Crystal & Space group & System & Functional & Result & experimental value \\
\hline
SrAg$_{3}$ & Pnma & - & DFT (r2SCAN) & ΔE$_{f}$ -0.2 eV per atom & - \\
Cu3VO4 & I-42m & - & DFT (PBEsol) & volume 11 Å³ per atom & - \\
fluorite-type PtSn$_{2}$ & - & under biaxial strain of +1.5% in the (111) plane, other dimensions fixed & DFT (PBEsol) & density of electronic states g(E) within roughly 0.2 eV on either side of the Fermi level 0.363 states/eV per atom; Fermi-surface average of v$_{F}$ 8.726 10⁵ m/s; E$_{strain}$ 7.147 meV atom⁻¹; mean in-plane stress σ$_{∥}$ (positive = tensile) 3.342 GPa & - \\
Ag2SnGeSi2P6 & P1 & P1 order with 43% unlike pairs & DFT-LDA & density of electronic states g(E) within roughly 0.4 eV on either side of the Fermi level 0.151 states/eV per atom & - \\
Ta$_{2}$PtSiGe & I4/m & - & DFT (PBEsol) & ΔE$_{f}$ -0.4 eV per atom & - \\
Ti2CoPtSi2 & R3m & - & MN15-L & density of electronic states g(E) within roughly 0.2 eV on either side of the Fermi level 0.555 states/eV per atom & - \\
Ca$_{4}$Al$_{2}$Ge$_{2}$AsP & Pm & - & DFT (r2SCAN) & crystallographic density D$_{x}$ 3.191 g cm⁻³; mean NN distance 2.661 Å; lattice parameter a 6.606 Å; b lattice parameter 4.252 Å; c lattice constant 8.644 Å; lattice parameter β (conventional cell) 93.94 degrees & - \\
Cd$_{2}$HfTiO$_{6}$ & R3 & - & N12 & calculated min. direct gap 3.305 eV & - \\
wurtzite zinc telluride & P6$_{3}$mc & (11$\bar{2}$0) plane strained biaxially by -1.5% & PBEsol+D3 & electron effective mass m* 0.12 m0 & unstrained ZnTe (F-43m): electron mass = 0.13 m_e \\
Co$_{9}$Se$_{8}$ & Fm$\bar{3}$m & - & SevenNet-l3i5 (machine-learned potential) & ΔE$_{f}$ -0.3 eV per atom & formation enthalpy = -617.6 kJ/mol, or -0.3765 eV/atom (298.15 K, direct synthesis calorimetry) \\
wolframite-type gallium tantalate & - & (010) plane strained biaxially by -2% & DFT (r2SCAN) & calculated min. direct gap 4.373 eV & - \\
Nb$_{5}$W & Cmmm & - & TM & density of electronic states g(E) within roughly 0.2 eV on either side of the Fermi level 1.240 states/eV per atom & - \\
Ge$_{4}$SeTe$_{3}$ & Cm & - & DFT (r2SCAN) & ΔE$_{f}$ -0.1 eV per atom & - \\
SrCuO2 & Cmcm & -1% uniaxial strain along [010] & DFT-LDA & density of electronic states g(E) within roughly 0.2 eV on either side of the Fermi level 0.749 states/eV per atom; maximum spin magnetic moment on a single atom 0.000 μ_B & - \\
V8Ni & I4/mmm & - & MEAM (force field) & lowest zone-center optical phonon frequency (negative if imaginary) 121.2 1/cm & - \\
ZnInGaSe$_{3}$Te & P1 & P1 ordering, 67% unlike pairs & PET-OMat-S (machine-learned potential) & bulk elastic modulus 31 GPa & - \\